orthorhombic LaO9P3 (space group C2221) was studied in r2SCAN0, where its volume equals 13.9 Å^3/atom. As measured, it has a volume of 13.90 Å³/atom (diffraction).
Within r2SCAN+rVV10, monoclinic AgLiO2 (space group C2/m) is found to have a volume of 10.6 Å^3/atom.